Computed values

* rhombohedral BaCO3 (barium carbonate) [R3m, #160], -1% isotropic strain within the (0001) plane: HSE06 average volume per atom 15.2 Å³/atom [measured: unstrained BaCO3 (Pnma): volume = 15.19 Å³/atom (diffraction)]
* tetragonal zirconium platinum gallium arsenide (Zr2Pt2GaAs) [I-42d, #122]: r²SCAN minimum optical phonon frequency ω_min at the Γ point (imaginary modes negative) 90.37 cm-1, average κ_L at 300 K 10.21 W/mK, in-plane (⊥ c) lattice thermal conductivity at 300 K 10.30 W/mK, c-axis lattice thermal conductivity at 300 K 10.02 W/mK, orientation-averaged phonon thermal conductivity at 300 K for isotopically pure material 10.37 W/mK
* NaICl2 [C2/c], +2% biaxial strain in the (001) plane: r²SCAN (remark: without LO-TO splitting) ω_max(Γ) 261 cm-1
* tetragonal Nb-Ir compound NbIr2 [I4/mmm, #139]: r²SCAN minimum optical phonon frequency ω_min at the Γ point (imaginary modes negative) 64.18 cm-1
* tetragonal scandium gallium aluminum nitride (ScGaAlN3) [I4mm, #107], +3% isotropic strain within the (110) plane: PET-MAD-S 1.6+D3(BJ) (machine-learned potential) average volume per atom 10.0 Å³/atom
* Ga5AlP4Sb2 [Pmm2]: PBEsol formation energy -0.28 eV/atom
* rhombohedral cesium gold chloride (Cs2AuCl) [R-3m, #166]: PBEsol elastic tensor component C33 17.27 GPa, elastic tensor component C44 9.66 GPa, Poisson's ratio (Hill) 0.303, polycrystalline P-wave velocity 2.025 km/s, shear sound speed (polycrystalline) 1.076 km/s, θ_D from elastic constants 102.1 K
* corundum vanadium trioxide [R-3c, #167], -1% isotropic strain within the (11-20) plane: PET-OMat-S (machine-learned potential) (remark: doubtful: it relaxed to a cell whose proportions differ from the given one's by over 8%) elastic strain energy 1.799 meV/atom, average of the two in-plane principal stresses (tension taken as positive) -2.710 GPa
* trigonal Ca-Sc-Au-Ga compound CaScAu2Ga2 [P-3m1, #164]: r²SCAN average volume per atom 20.1 Å³/atom
* VAs4 [C2/c]: r²SCAN minimum optical phonon frequency ω_min at the Γ point (imaginary modes negative) 94.46 cm-1
* orthorhombic ordered In0.6Ga0.4P0.6As0.4 [Imm2, #44]: HSE06 (remark: without LO-TO splitting) ω_max(Γ) 350 cm-1
* orthorhombic Ba2In2AgAuSe2Te4 [Amm2, #38]: PET-OMAD-S (machine-learned potential) (remark: without LO-TO splitting) ω_max(Γ) 169 cm-1